Simulation summary

## cubic SnF2 (Fm-3m, cubic)
LDA results
volume: 15 Å³/atom
experimental value: SnF2 (P212121): volume 18.11 Å³/atom (diffraction)

## tetragonal Cu3In2GaSe6 (P-4m2, tetragonal), biaxially strained by -1% in the (001) plane
PBEsol results
volume: 23 Å³/atom

## tetragonal PbSnCdSe3 (I4mm, tetragonal), external pressure of 2 GPa
PET-MAD-S 1.6 (machine-learned potential) results
volume: 26 Å³/atom

## kyanite (Al2SiO5) (P-1, triclinic), external pressure of 1.5 GPa
r²SCAN results
volume: 9 Å³/atom
experimental value: Al2SiO5 (P-1) at ambient pressure: volume 9.19 Å³/atom (diffraction)

## cubic Ge7C (P-43m, cubic)
GFN1-xTB (tight binding) results
volume: 21 Å³/atom

## GaB2Al3P6 (P31m)
PBEsol results
volume: 17 Å³/atom

## tetragonal ordered Sn0.5Ge0.5C7 (P-4m2, tetragonal), biaxially strained by +1% in the (001) plane
GFN1-xTB (tight binding) results
volume: 7 Å³/atom

## monoclinic TaVW2 (P2/m, monoclinic)
PET-OMat-S (machine-learned potential) results
volume: 16 Å³/atom

## rhombohedral Co3NiSi4 (R3, rhombohedral), biaxially strained by +1% in the (11-20) plane
PET-OMAD-S (machine-learned potential) results
volume: 11 Å³/atom

## CuBiO2 (P3m1)
MACE-MPA-0 (machine-learned potential) results
volume: 16 Å³/atom

## rhombohedral ordered Mg0.5Cd0.5S (R3m, rhombohedral)
PET-MAD-S 1.6 (machine-learned potential) results
volume: 24 Å³/atom

## rhombohedral Ba10N5ClBr4 (R-3m, rhombohedral), +2.25% uniaxial deformation along [11-20]
PBEsol results
volume: 29 Å³/atom

## AlSb
PBEsol results
volume: 29 Å³/atom
experimental value: volume 28.86 Å³/atom (diffraction)

## tetragonal In4SbAs2P (P-42m, tetragonal), biaxially strained by -3% in the (110) plane
GFN1-xTB (tight binding) results
volume: 27 Å³/atom

## tetragonal GdB2C2 (P4/mbm, tetragonal)
PBE results
volume: 11 Å³/atom

## YGaAlN3 (Imm2)
PBE results
volume: 11 Å³/atom